Calculated properties

At the PBEsol level, CuGaSe2 (space group P63/mmc) (-1.5% biaxial strain in the (0001) plane) (remark: doubtful) shows a density of states within about 0.2 eV of the Fermi level of 0.064 states/eV per atom.
According to SCAN, Ag1 Ru1 (space group P$\bar{6}$m2) has a magnetic moment of 0.6 μB per atom.
According to HSE06, Hf3 O8 Sn1 (space group P$\bar{4}$3m) has a theoretical smallest direct gap of 5.490 eV.
According to mBJ, Ge1 N8 Si5 (space group Pm) (+2.4% uniaxial strain along [001]) has a theoretical band gap of 5.3 eV.
At the rev-vdW-DF2 level, Al1 In1 N4 Sc2 (space group Imma) (Imma order with 46% unlike pairs) (remark: doubtful: it includes the strain energy of another functional's geometry) shows an energy relative to the P2/m order of 4.030 meV/atom.
At the PBE level, O4 Sn1 Ti1 (space group Pnc2) shows a formation energy of -2.3 eV per atom.
At the PBEsol level, NaLaTi2O6 (space group I-42m) shows a lattice constant a of 5.410 Å, a lattice constant c of 7.805 Å, a density of 5.140 g/cm³ and a mean distance to the nearest neighbour of 2.057 Å.
At the r²SCAN+D3(BJ) level, AuO2F6 (space group P-1) (-2% uniaxial strain along [100]) shows an energy relative to the unstrained cell of 0.906 meV/atom and a uniaxial stress, positive in tension of -0.661 GPa.
At the PBE+U level, Li2V3O4F4 (space group Pm) shows a formation energy of -2.8 eV per atom.
At the r2SCAN level, C1 Ge1 Si1 Sn1 (space group Pmm2) shows a density of states within about 0.2 eV of the Fermi level of 0.247 states/eV per atom and a mean Fermi velocity of 8.811 10⁵ m/s.
According to rev-vdW-DF2, Ca1 Fe4 Ti1 (space group F$\bar{4}$3m) (on the lattice of CaZrFe4) (remark: doubtful) has a magnetic moment of 0.9 μB per atom.
At the r²SCAN+rVV10 level, InS (space group C2/m) (+1% biaxial strain in the (001) plane) shows a lowest optical phonon at the zone centre (negative if imaginary) of 60.07 cm⁻¹.
At the PBE level, Ta1 Te4 (space group P4/mcc) shows an elastic constant C44 of 12.37 GPa.
At the PBEsol level, AlV2O4 (space group Fd-3m) (started as Fd-3m) (remark: doubtful) shows a volume of 10 Å³ per atom. Experiment gives it a volume of 9.82 Å³/atom (diffraction).
At the PBE level, Co1 Ni1 Si4 (space group P4/mmm) (-2.25% uniaxial strain along [100], other dimensions held) shows a mean distance to the nearest neighbour of 2.302 Å, a shortest distance from Si to its first shell of neighbours of 2.292 Å and a longest distance from Si to its first shell of neighbours of 2.759 Å.
At the PBEsol level, Hf1 N1 (space group P6$_3$/mmc) (started as P63/mmc) shows a theoretical band gap of 0.0 eV. When Hf1 N1 (Fm-3m) is measured, the band gap is 0 eV (a metal, no gap).
According to PBE, Ga1 N2 Sc1 (space group P3m1) has a volume of 13 Å³ per atom.
At the PET-OMat-S (machine-learned potential) level, a 2D slab of Hf1 Se4 Zr1 (+1.6% biaxial strain in its plane) shows an energy relative to the unstrained cell of 4.876 meV/atom and a mean in-plane stress, positive in tension of 1.138 N/m.
According to PBE0@PBE, F1 La1 Mg2 Te3 (space group P$\bar{6}$m2) (+1.6% biaxial strain in the (0001) plane) has a theoretical band gap of 3.2 eV.
According to MACE-MPA-0 (machine-learned potential), Li2Fe2PAs (space group P4mm) (remark: without LO-TO splitting) has a highest zone-center phonon of 376 cm⁻¹.
According to PBE, YSc2GaN4 (space group C2/m) (remark: doubtful: it includes the strain energy of another functional's geometry) has a formation energy of -1.3 eV per atom.
According to PBEsol0, As2 In6 P3 Sb1 (space group P31m) (+2% biaxial strain in the (0001) plane, other dimensions held) has a theoretical band gap of 0.5 eV.
According to SCAN, thortveitite (Sc2Si2O7) (space group C2/m) has a hole mass (harmonic mean over directions) of 3.037 m_e.
At the PBEsol level, Mo1 Ni1 P2 (space group P$\bar{3}$m1) (+0.8% biaxial strain in the (0001) plane) shows a density of states within about 0.2 eV of the Fermi level of 0.278 states/eV per atom, an energy relative to the unstrained cell of 1.718 meV/atom and a mean in-plane stress, positive in tension of 2.659 GPa.